First-principles data

Hf3NiPt2InSnSb (space group Imm2)
functional: DFT-PBEsol
volume per atom: 20 Å³/atom

TaWN (space group P4/nmm)
functional: DFT-r2SCAN
volume per atom: 12 Å³/atom

Li3Zr2Ir4Te12 (space group Pm)
functional: r2SCAN+rVV10
rigidity modulus: 31 GPa
elastic modulus (E): 77 GPa

Rb4Hf3Te8 (space group R-3m)
functional: DFT-HSE06
calculated band gap Eg: 0.7 eV

Cs6Ga12Ge13Si4Sb5(211) surface (space group F-43m)
functional: r2SCAN+rVV10
surface energy σ: 0.7 J/m^2

Ti3TaIr2O (space group Fd-3m)
functional: DFT-r2SCAN
rigidity modulus: 92 GPa
elastic modulus (E): 245 GPa

Sr23HgSi8O40 (space group P4)
functional: DFT-r2SCAN
bulk elastic modulus: 81 GPa

Ca4As2O(112) surface (space group I-42d)
functional: r2SCAN+rVV10
remark: may be polar
surface energy σ: 0.8 J/m^2

MgPt2Al (space group P4/mmm), (111) surface, sites: 2
functional: the study of adsorption in the RPA (on RPBE's orbitals and structures)
RPA energy of H at the top site relative to its most stable non-top site: -0.02 eV
RPA energy of atop CO relative to its most stable non-atop site: -0.30 eV

PdZr4Te8 (space group P-3m1)
functional: DFT-r2SCAN
mass density: 6.58 g/cm3
energy relative to competing phases: 32 meV per atom
cohesive energy of the solid: 4.45 eV per atom
density of states at the Fermi level: 0.23 per eV per atom

ditantalum pentoxide (Ta2O5) (space group C2/m)
functional: r2SCAN+rVV10
calculated minimum direct band gap: 3.57 eV
expt.: Ta2O5 (Amm2): band gap = 4.0 eV (powder, diffuse reflectance)

AcFe3 (space group P2_1/m)
functional: DFT-r2SCAN
maximum local magnetic moment: 2.99 μB
saturation magnetization: 0.00 T
magnitude of the spin polarization at the Fermi level: 0.00 %
energy gain of the FM state over the most stable alternative spin configuration: -17.3 meV per magnetic atom

orthorhombic silicon(IV) selenide, As at the Se position
functional: the study of a defect (r2SCAN+rVV10, along one configuration coordinate)
defect Huang-Rhys factor S: 6.0
acceptor-related photoluminescence bandwidth (room temperature): 0.31 eV

Ho2NiSn6 (space group Cmmm)
functional: DFT-r2SCAN
volume per atom: 24 Å³/atom

Co9Ge2Si(001) surface (space group Immm)
functional: DFT-r2SCAN
surface energy σ: 1.6 J/m^2

KPdVO4 (space group C2/m)
functional: r2SCAN+rVV10
formation energy from the elements: -1.9 eV per atom

GdBi5Ge6Te15 (space group P31m)
functional: r2SCAN+rVV10
mass density: 7.00 g/cm3
energy relative to competing phases: 45 meV per atom
cohesive energy of the solid: 3.20 eV per atom

Ni8O7(0001) surface (space group P-3m1), slab: large
functional: DFT-r2SCAN
meta-GGA (r2SCAN) adsorption energy for *S: -2.56 eV

Ba5Hf4TaN10 (space group P4/n)
functional: r2SCAN+rVV10
volume per atom: 18 Å³/atom

Pb5O6 (space group R3c)
functional: DFT-r2SCAN
volume per atom: 18 Å³/atom

chalcopyrite zinc silicon nitride
functional: DFT-HSE06
calculated band gap Eg: 4.6 eV

AlZr3Ge2Te3 (space group Pmmn)
functional: r2SCAN+rVV10
rigidity modulus: 65 GPa
elastic modulus (E): 158 GPa

Ta17C9N10 (space group C2/m), (20-3) surface
functional: DFT-r2SCAN
surface energy σ: 1.6 J/m^2

K2HfO3 (space group Cmcm)
functional: DFT-r2SCAN
magnetization M: 0.0 μ_B/atom

Li2MgHfO4 (space group P2/c)
functional: DFT-r2SCAN
bulk elastic modulus: 120 GPa

Sc2Zr2Mn3Ni3Ru2 (space group P-6m2)
functional: DFT-r2SCAN
bulk elastic modulus: 133 GPa

La8PdTa6MoO32 (space group P1)
functional: r2SCANh
calculated minimum direct band gap: 2.65 eV
bandgap calculated with spin–orbit coupling (SOC): 2.55 eV
mass density: 7.43 g/cm3
energy relative to competing phases: 29 meV per atom

Ta3Nb4C7 (space group P6_3/m)
functional: DFT-r2SCAN
magnetization M: 0.0 μ_B/atom

Rh (space group P-62m)
functional: DFT-r2SCAN
mass density: 11.57 g/cm3
cohesive energy of the solid: 5.21 eV per atom
density of states at the Fermi level: 1.33 per eV per atom
expt.: Rh (Fm-3m): density = 12.44 g/cm³ (298 K); Rh (fcc, Fm-3m): cohesive energy = 5.78 eV per atom

Ta3Si4N9 (space group P-6m2)
functional: DFT-r2SCAN
formation energy from the elements: -1.2 eV per atom

GaSCl (space group P3m1)
functional: r2SCAN+rVV10
bulk elastic modulus: 30 GPa

Ba12Lu22AgScO48 (space group Pm)
functional: DFT-HSE06
bandgap calculated with spin–orbit coupling (SOC): 1.53 eV